Computed values

[LDA] Nb1 O8 Ti2 Zr1 (space group C222, no. 21), +2.4% (010) biaxial strain (remark: doubtful): largest spin moment on one atom = 0.000 μB
[HSE06] Cu1 H12 N2 O6 Sn1 (space group P-1, no. 2), +3% (100) biaxial strain: largest spin moment on one atom = 0.703 μB
[PBEsol] Hf3 O8 V1 (space group Pmmm, no. 47): largest spin moment on one atom = 1.055 μB
[PBE+U] Eu1 Fe6 Sn6 (space group Cmcm, no. 63): largest spin moment on one atom = 6.750 μB
[PBE+U] Cd1 Cl4 Mn1, 2D sheet, +2% in-plane uniaxial strain perpendicular to the shortest lattice vector: largest spin moment on one atom = 4.644 μB
[r2SCAN] F6 Na1 Ni1 V1 (space group P42nm, no. 102): largest spin moment on one atom = 1.830 μB
[LDA] potassium hexafluoromolybdate(III) (space group Fm-3m, no. 225), at a pressure of 15 GPa: largest spin moment on one atom = 2.206 μB
[PBE+U] As2 Co2 O7 Rb2 (space group Imm2, no. 44): largest spin moment on one atom = 2.940 μB
[PBE+U] Cu2TlSe2O10 (space group C2/m): largest spin moment on one atom = 0.368 μB
[PBE+U] F6 K1 Mg1 Ni1 (space group Imma, no. 74): largest spin moment on one atom = 2.330 μB
[PBEsol] silver chromium disulfide (space group R3m, no. 160), uniaxial strain ∥ [1-100]: +1.5%: largest spin moment on one atom = 2.840 μB, energy relative to the unstrained cell = 1.047 meV/atom, uniaxial stress, positive in tension = 1.363 GPa [experiment: unstrained AgCrS2 (R3m): ordered moment 2.66 μB (for Cr, 1.5 K, neutron powder diffraction)]
[PBE+U] As6 Ca4 Ga2 Gd1 (space group Pbam, no. 55): largest spin moment on one atom = 6.890 μB
[r2SCAN] Mn1 O6 Pb1 Ti2 (space group R3, no. 146): largest spin moment on one atom = 4.498 μB
[r2SCAN] wolframite nickel(II) tungstate: largest spin moment on one atom = 1.665 μB [experiment: ordered moment 2.25 μB (for Ni, by neutron diffraction, on a single crystal)]
[PBE] MnO2 (space group P42nm), +1% uniaxial strain along [110], other dimensions held: largest spin moment on one atom = 2.222 μB, energy relative to the unstrained cell = 1.314 meV/atom, uniaxial stress, positive in tension = 4.396 GPa [experiment: unstrained MnO2 (rutile, P42/mnm): ordered moment 2.34 μB (for Mn, neutron scattering)]
[PBE+U] BiCoO3 (space group Pnma): largest spin moment on one atom = 2.950 μB [experiment: BiCoO3 (tetragonal, P4mm): ordered moment 2.93 μB (for Co, 300 K)]
[vdW-DF] Li2 Mn3 O8 V1 (space group C2/m, no. 12): largest spin moment on one atom = 3.334 μB
[PBE] calcite-type ferric borate (space group R-3c, no. 167) (remark: not the ground state): largest spin moment on one atom = 4.283 μB, density of states within about 0.2 eV of the Fermi level = 0.352 states/eV per atom, spin polarisation near the Fermi level = -13.55 % [experiment: ordered moment 4.7 μB (for Fe, 77 K)]
[r2SCAN] Cr3 Fe2 Na1 O8 (space group R-3m, no. 166): largest spin moment on one atom = 3.950 μB
[r2SCAN] MnPS3 (space group C2/m), +2% biaxial strain in the (001) plane: largest spin moment on one atom = 4.280 μB [experiment: unstrained MnPS3 (monoclinic layered, antiferromagnetic, C2/m): ordered moment 4.43 μB (for Mn, neutron powder diffraction)]
[r²SCAN+rVV10] Ge2 Te5 V2 (space group P-3m1, no. 164), ordered, space group P-3m1, 0% unlike pairs: largest spin moment on one atom = 2.621 μB
[LDA] Bi2FeAlO6 (space group Pmm2), +2% biaxial strain in the (001) plane (remark: not the ground state): largest spin moment on one atom = 4.063 μB
[LDA+U] C2 Fe1 Mn1 O6 (space group R-3, no. 148), +3% (0001) biaxial strain: largest spin moment on one atom = 4.686 μB
[SCAN] Au1 Ce1 Sb2 (space group P4/nmm, no. 129): largest spin moment on one atom = 0.525 μB [experiment: ordered moment 1.8 μB (for Ce, give or take 0.2, the amplitude of a sinusoidal spin-density wave, at 2 K, by neutron diffraction, on a single crystal)]